Computed values

r2SCAN meta-GGA predicts that CdHgZn₄Se₂Te₄ in C222, #21 (superlattice with 2/2 periodicity) has a volumetric mass density of 6.648 g/cm^3, a mean nearest-neighbour (NN) spacing of 2.650 Å, a lattice constant a of 4.252 Å, a lattice constant b of 7.443 Å, a lattice parameter c of 39.23 Å and an avg. distance from Cd to its 4 NNs of 2.835 Å. LAK predicts that ordered Hf₀.₅Zr₀.₅SeTe in P3m1, #156 (superlattice with 1/1 periodicity) (remark: doubtful: it includes the strain energy of another functional's geometry) has an E_form of -1.2 eV atom⁻¹. HSE06 hybrid DFT gives NbMo2Al in P4/mmm a Debye temperature ΘD from the average sound velocity of 393.9 K. HSE06 hybrid DFT predicts that ordered NaSrZn₀.₅Hg₀.₅Bi in P4̄m2, #115 (superlattice with 1/1 periodicity) has a conduction-band effective mass of 0.18 m_e. SevenNet-l3i5 (machine-learned potential) gives tetragonal scheelite BVO a volume of 13 Å^3/atom. In the lab, BiVO4 (Pbcn) shows a volume of 13.46 Å³/atom (diffraction). GGA-PBEsol predicts that ordered W₀.₅Mo₀.₅Rh in P4/mmm, #123 has a density of states within about 0.4 eV of the Fermi energy of 0.589 states/eV per atom. PET-OMAD-S (machine-learned potential) predicts that AlB2-type molybdenum diboride has a volume of 9 Å^3/atom. Experimentally, it has a volume of 8.14 Å³/atom (diffraction). GGA-PBEsol predicts that KRbCu2C4 in P4/mmm (1 + 1 superlattice) has an E_form of 0.4 eV atom⁻¹. r2SCAN-L gives HfFeIr2Co2Ga2 in P-4m2 a density of states within about 0.4 eV of the Fermi energy of 0.449 states/eV per atom, a spin polarisation near the Fermi level of -34.46 % and a maximum local spin moment of 2.723 Bohr magnetons. r2SCAN meta-GGA gives post-perovskite calcium iridate a density of states within about 0.4 eV of the Fermi energy of 0.306 states/eV per atom and a maximum local spin moment of 0.512 Bohr magnetons. DD-RSH-CAM gives RbBaP in F4̄3m, #216 a theoretical E_gap of 1.9 eV. PBEsol+DMFT predicts that Mn₂C in I4/mcm, #140 has a theoretical E_gap of 0.0 eV.